Ni2Mo3O8 (P63mc, no. 186) (uniaxial strain ε = +2% along [0001]) was studied in r²SCAN (remark: doubtful: a label or description may not fit the structure that was computed), where its volume equals 11.3 Å³/atom.
Within rVV10, C2MgN2Se2 (P21/c, no. 14) (under 4.5 GPa) is found to have a volume of 16.5 Å³/atom.
In2B3P2Sb3 (R3m) was studied in GGA-PBEsol, where its volume equals 20.6 Å³/atom.
Within r2SCAN+D3(BJ), HfSn3S4Se2Te2 (Cm) (-0.8% biaxial strain in the (001) plane) is found to have a volume of 26.0 Å³/atom.
Within GGA-PBEsol, Li3AcBi2 (P-3m1, no. 164) is found to have a volume of 25.0 Å³/atom.
MgZrTe2 (P63/mmc) (at 1 GPa) was studied in TM, where its volume equals 24.3 Å³/atom.
Within rVV10, C20H20S2 (P-1, no. 2) (under 0.5 GPa) (remark: doubtful: it relaxed to a cell whose proportions differ from the given one's by over 8%) is found to have a volume of 9.0 Å³/atom. Measurements on C20H20S2 (P-1) at ambient pressure find a volume of 10.03 Å³/atom (300 K, diffraction).
Within PET-OMat-S (machine-learned potential), Zr2PtNiSi4 (Pm, no. 6) ((100) biaxial strain, ε = -1.5%) is found to have a volume of 15.9 Å³/atom.
half-Heusler TiPtGe was studied in GGA-PBEsol, where its volume equals 17.3 Å³/atom.
Ti2VTe4 (P-1, no. 2) ((001) biaxial strain, ε = +0.8%) was studied in GGA-PBEsol, where its volume equals 22.8 Å³/atom.
Li4NCl (R-3m, no. 166) ((10-10) biaxial strain, ε = +3%) was studied in PET-OMat-S+D3(BJ) (machine-learned potential), where its volume equals 12.3 Å³/atom.
Within r²SCAN, Ag3GeF7 (R3m, no. 160) is found to have a volume of 13.0 Å³/atom.
Within HSE, TiAuAl (P63/mmc, no. 194) ((10-10) biaxial strain, ε = +0.75%) is found to have a volume of 16.4 Å³/atom.
rhombohedral zinc germanate was studied in B3LYP, where its volume equals 13.7 Å³/atom. In experiments on Zn2GeO4 (R-3), the volume is 13.41 Å³/atom (diffraction).
Within GGA-PBEsol, In3GaTe2S2 (F222) (at 3 GPa) (remark: doubtful: the k-mesh, or the interpolation on it, may be too coarse) is found to have a volume of 24.3 Å³/atom.
Within SevenNet-0 (machine-learned potential), CoCu2Al4 (R-3m, no. 166) is found to have a volume of 13.8 Å³/atom.
Within PET-OMat-S (machine-learned potential), HfTi4N5 (Immm) is found to have a volume of 10.1 Å³/atom.
Within HSE, chalcopyrite cadmium tin arsenide (I-42d, no. 122) ((001) biaxial strain, ε = +3%) is found to have a volume of 29.0 Å³/atom.
Cs2ThCl6 (Fm-3m) was studied in GGA-PBEsol, where its volume equals 33.8 Å³/atom. When Cs2ThCl6 (P-3m1) is measured, the volume is 33.68 Å³/atom (diffraction).
Within PET-OMat-S (machine-learned potential), Hf5Cd3 (P4/mmm, no. 123) is found to have a volume of 21.8 Å³/atom.
Within MACE-MPA-0 (machine-learned potential), NiAs-type palladium monotelluride is found to have a volume of 22.4 Å³/atom. When it is measured, the volume is 21.17 Å³/atom (diffraction).
Mn5Ni (P-62m, no. 189) was studied in SevenNet-l3i5 (machine-learned potential), where its volume equals 11.0 Å³/atom.
Within HSE06+D3, C9H9NO2 (P-1, no. 2) ((001) biaxial strain, ε = +2.4%) is found to have a volume of 9.2 Å³/atom. When unstrained C9H9NO2 (P-1) is measured, the volume is 9.20 Å³/atom (150 K, diffraction).
Within GGA-PBEsol, ordered In0.5Ga0.5Se0.25Te0.75 (R3m, no. 160) ((0001) biaxial strain, ε = -1.2%) is found to have a volume of 25.4 Å³/atom.
Within rev-vdW-DF2, AuCuBi2O2S2 (P-4m2) is found to have a volume of 17.0 Å³/atom.
Within HSE, ordered Cd0.25Mg0.5Zn0.25S (P3m1, no. 156) (P3m1 chemical order, 30% hetero-pairs) is found to have a volume of 22.7 Å³/atom.
Ag2HgSiS2Te2 (C2, no. 5) was studied in r²SCAN, where its volume equals 26.4 Å³/atom.
Co2Ni3Pt3Al4 (Pm, no. 6) (under 10 GPa) was studied in EAM (force field) (remark: doubtful: it relaxed to a cell whose proportions differ from the given one's by over 8%), where its volume equals 12.7 Å³/atom.
Within EAM (force field), L11 PtCu (R-3m) (-1.6% biaxial strain in the (10-10) plane) is found to have a volume of 12.6 Å³/atom.
Co4Pd (R-3m, no. 166) (magnetic ordering: ferromagnetic) was studied in GGA-PBEsol, where its volume equals 11.4 Å³/atom.
SrAuO2 (C2/m) (-1% uniaxial strain along [010]) was studied in PET-OMAD-S (machine-learned potential), where its volume equals 15.4 Å³/atom.
Within r2SCAN+rVV10, MoSe2 (C2/m) (at 1.5 GPa) is found to have a volume of 20.3 Å³/atom.